First-principles data

W2MoSi6 in C222, (001) surface, 13.2 Å film by PBEsol => work function Φ 4.3 eV
cadmium dichloride, Sb incorporated on the Cd sublattice (SbCd) in a sheet, 25% Sb by PBEsol => ionization energy 5.0 eV
rhombohedral FePd in R-3m, (11-20) slab, 5.4 Å film by PBE => mean NN distance 2.523 Å, distance between the top and bottom atomic planes of the slab 4.096 Å, min. internuclear distance 2.442 Å
hexagonal CdHgS2 in P63mc, (10-10) slab, 3.6 Å film by HSE06@PBE => electron affinity χ 4.0 eV
tetragonal K2BrI in P4/mmm, Se incorporated on the Br sublattice (SeBr), 1 in 8 by PBE => total magnetization of the cell 1 μB, largest local magnetic moment (spin contribution) 0.314 μB
AgHgAsS3 in Cc by PW91 => theoretical widest band gap in the vicinity of the Fermi level 1.169 eV, theoretical energy gap between occupied and unoccupied states 1.169 eV [observed: optical gap = 1.9 eV (at an unstated temperature)]
zircon-type hafnium(IV) silicate by PBE => E_form -3.1 eV per atom [observed: formation enthalpy = -2050 kJ/mol, or -3.542 eV/atom (powder, 298 K, drop solution calorimetry)]
ScHf2Zr2AlN2 in P3m1 by SevenNet-l3i5 (machine-learned potential) => E_form -1.0 eV per atom
rhombohedral BiSbSeTe2 in R3m, isolated sheet, 3 layers by rev-vdW-DF2 => mean NN distance 3.034 Å, height difference Δz between the highest and lowest atoms 27.30 Å, mean interlayer spacing ⟨d⟩ 10.06 Å
AgInTe2 in I-42d, (110) surface, 9.1 Å film by r2SCAN => mean NN distance 2.750 Å, distance between the top and bottom atomic planes of the slab 7.818 Å, min. internuclear distance 2.699 Å
Co4CuAg3 in P-6m2 by LDA => average DOS within approximately ±0.4 eV of the Fermi level 1.160 states/eV per atom, spin polarisation in the vicinity of the Fermi level -70.59 %, largest local magnetic moment (spin contribution) 1.621 μB, mixing energy relative to CoAg and CoCu in the P-6m2 structure 21.58 meV atom⁻¹
monoclinic InAl5N6 in C2/m by LDA (remark: doubtful: it includes the strain energy of another functional's geometry) => E_form -1.3 eV per atom